DFT results

rutile germanium oxide in P42/mnm (-0.5% equibiaxial strain in (001)) was studied in PET-OMAD-S (machine-learned potential), where its energy relative to the unstrained cell equals 0.541 meV/atom and its mean in-plane stress, positive in tension equals -1.862 GPa.
TaMo3 in P4/mmm (on the lattice of WMo3) was studied in DFT-PBEsol (remark: doubtful), where its density of states within about 0.2 eV of the Fermi level equals 0.509 states/eV per atom and its mean Fermi velocity equals 6.957 10⁵ m/s.
As measured, CdSnAs2 (I-42d) has a Young's modulus of 75 GPa. chalcopyrite cadmium tin diarsenide in I-42d was studied in DFT-PBEsol, where its shear modulus (Hill average) equals 23.85 GPa, its Young's modulus (Hill average) equals 62.47 GPa, its elastic constant C11 equals 75.48 GPa, its elastic constant C12 equals 44.52 GPa, its elastic constant C13 equals 44.40 GPa and its elastic constant C33 equals 74.60 GPa.
ScAuSn in P63/mmc was studied in MACE-MPA-0 (machine-learned potential), where its bulk modulus equals 98 GPa.
Experimentally, NaHF2 (R-3m) has a volume of 11.98 Å³/atom (diffraction). sodium hydrogen fluoride (NaHF2) in R-3m was studied in optB88-vdW, where its volume equals 12.1 Å³ per atom.
Experiment gives CaSe (Fm-3m) at ambient pressure a highest zone-centre phonon of 168 cm⁻¹ (single crystal, infrared reflection). rock-salt CaSe in Fm-3m (at 4 GPa) was studied in DFT-PBE (remark: without LO-TO splitting), where its top optical phonon equals 200 cm⁻¹.
Measurements on TaC (Fm-3m) find a C44 of 190 GPa (B1, single crystal, neutron data), a Poisson's ratio of 0.24 (experiment of Brown et al. 1966) and a Debye temperature of 489 K (calorimetric, computed per mole of metal atoms only, low-temperature specific heat). Within DFT-PBEsol, rock-salt tantalum(IV) carbide in Fm-3m is found to have an elastic constant C44 of 185.3 GPa, a Poisson's ratio (Hill average) of 0.226, a longitudinal speed of sound in a polycrystal of 6.700 km/s, a transverse speed of sound in a polycrystal of 3.986 km/s and an elastic Debye temperature of 591.9 K.
Within EAM (force field), TaMo2 in I4/mmm is found to have a volume of 16.3 Å³ per atom.
NbGe3 in I4/mmm was studied in PET-OMat-S (machine-learned potential) (remark: without LO-TO splitting), where its top optical phonon equals 175 cm⁻¹.
NaCl-type barium monotelluride ((001) in-plane biaxial strain of +2%, no out-of-plane cell relaxation) was studied in DFT-PBEsol, where its mean distance to the nearest neighbour equals 3.474 Å, its shortest distance from Ba to its first shell of neighbours equals 3.474 Å and its longest distance from Ba to its first shell of neighbours equals 3.543 Å.
Within DFT-PBEsol, Ti2AlN in P63/mmc (at 5 GPa) is found to have a volume of 12.5 Å³ per atom.
beta-elemental tin in I41/amd was studied in WC, where its density of states within about 0.2 eV of the Fermi level equals 0.476 states/eV per atom, its mean Fermi velocity equals 12.94 10⁵ m/s, its Drude plasma energy (mean over directions) equals 9.084 eV, its Drude plasma energy (in the basal plane) equals 9.364 eV, its Drude plasma energy (along c) equals 8.496 eV and its resistivity times mean free path, ρλ (mean over directions) equals 8.372 10⁻¹⁶ Ω m².